Computed values

According to r²SCAN, BaLi2S2 (P-3m1) has a mean lattice thermal conductivity at 300 K of 3.186 W/(m K), a lattice thermal conductivity across the c axis at 300 K of 2.981 W/(m K), a lattice thermal conductivity along the c axis at 300 K of 3.596 W/(m K) and a mean lattice thermal conductivity at 300 K with a single isotope of each element of 3.204 W/(m K).
At the AM05 level, tricalcium dinitride (Ca3N2) (P-3m1) ((10-10) plane strained biaxially by +2.4%) (remark: without LO-TO splitting) shows a highest zone-center phonon of 416 cm-1.
According to GGA-PBEsol, FeMn5 (P-62m) has an elastic constant C33 of 597.8 GPa, an elastic constant C44 of 151.4 GPa, a Poisson's ratio (Hill average) of 0.293, a longitudinal speed of sound in a polycrystal of 7.595 km/s, a transverse speed of sound in a polycrystal of 4.112 km/s and an elastic Debye temperature of 629.4 K.
As measured, unstrained WS2 (3R, R3m) has a smallest direct gap of 2.06 eV (77 K, A exciton transition energy, exciton binding not added). At the HSE06+D3(BJ) level, rhombohedral tungsten(IV) sulfide (-1.2% axial strain in the [1-100] direction) shows a theoretical smallest direct gap of 2.405 eV.
At the HSE06 level, I4InY (C2/m) shows a theoretical smallest direct gap of 1.808 eV.
According to optPBE-vdW, Au2C2N2OS (Pm) (remark: without LO-TO splitting) has a highest zone-center phonon of 2200 cm-1.
According to LDA, CuPt (P4/mmm) has a volume of 12.9 Å³/atom.
According to r²SCAN, ZnMg3SeTeS2 (Pmm2) has a mean distance from S to its 4 nearest neighbours of 2.459 Å.
According to PET-OMat-S (machine-learned potential), NiTi2W (P4/mmm) has a shear modulus (Hill average) of 52.06 GPa, a Young's modulus (Hill average) of 141.2 GPa, an elastic constant C11 of 231.6 GPa, an elastic constant C12 of 166.2 GPa, an elastic constant C13 of 108.8 GPa and an elastic constant C33 of 247.2 GPa.
According to GW (G₀W₀@r2SCAN), AlPSi (P3m1) (-3% axial strain in the [0001] direction) has a theoretical band gap of 1.65 eV.
At the HISS level, Pd2PtSn (P4/mmm) (-1.5% biaxial strain in the (001) plane) shows a theoretical band gap of 0.00 eV.
At the CHGNet 0.3.0+D3(BJ) (machine-learned potential) level, CdI6Pb2 (P-31m) (external pressure of 3 GPa) (remark: doubtful: it relaxed to a cell whose proportions differ from the given one's by over 8%) shows a lowest optical phonon at the zone centre (negative if imaginary) of 25.79 cm⁻¹.
At the r2SCAN+D4 level, KLaO2 (P6_3/mmc) (remark: without LO-TO splitting) shows a highest zone-center phonon of 445 cm-1.
At the HSE06 level, K2AcLuSe4 (P2/m) shows a theoretical band gap of 2.99 eV.
According to HISS, GaNi6Ta (P4/mmm) has a volume of 11.3 Å³/atom.
According to N12, PtSn4 (Ccce) has a formation energy of -0.39 eV/atom.
At the HSE06 level, In2Mn (P4/mmm) shows a density of states within about 0.4 eV of the Fermi level of 0.379 states/eV per atom, a spin polarisation near the Fermi level of -14.14 %, a highest zone-centre vibration of the computed cell of 207.6 cm⁻¹ and a largest spin moment on one atom of 4.228 μB.
According to r²SCAN, Mg2Rh4ZnSi (P4/mmm) has a resistivity at 300 K of 4.7 μΩ cm.
At the LDA level, B4Ni (R-3m) shows a density of states within about 0.2 eV of the Fermi level of 0.173 states/eV per atom.
According to PBE0, KNaMg2As2 (P4mm) has an elastic constant C33 of 39.53 GPa, an elastic constant C44 of 9.73 GPa, a Poisson's ratio (Hill average) of 0.273, a longitudinal speed of sound in a polycrystal of 4.283 km/s, a transverse speed of sound in a polycrystal of 2.392 km/s and an elastic Debye temperature of 270.7 K.
When unstrained C3Lu2N6 (R-3c) is measured, the volume is 15.13 Å³/atom (293 K, diffraction). At the r²SCAN level, C3Lu2N6 (R-3c) (+1.6% axial strain in the [1-100] direction) shows a volume of 15.3 Å³/atom.
According to GGA-PBEsol, Ti6PtTe2 (P-62m) has a bulk modulus of 136 GPa.
In the lab, unstrained AgAlSe2 (chalcopyrite, I-42d) shows a band gap of 2.55 eV. At the M06-SX level, silver aluminium diselenide (AgAlSe2) (P-4m2) ((001) plane strained biaxially by +2.4%) shows a theoretical band gap of 1.89 eV.
According to GGA-PBEsol, N6NbTa4V (P-6) has an elastic constant C33 of 674.4 GPa, an elastic constant C44 of 190.6 GPa, a Poisson's ratio (Hill average) of 0.254, a longitudinal speed of sound in a polycrystal of 6.805 km/s, a transverse speed of sound in a polycrystal of 3.906 km/s and an elastic Debye temperature of 583.0 K.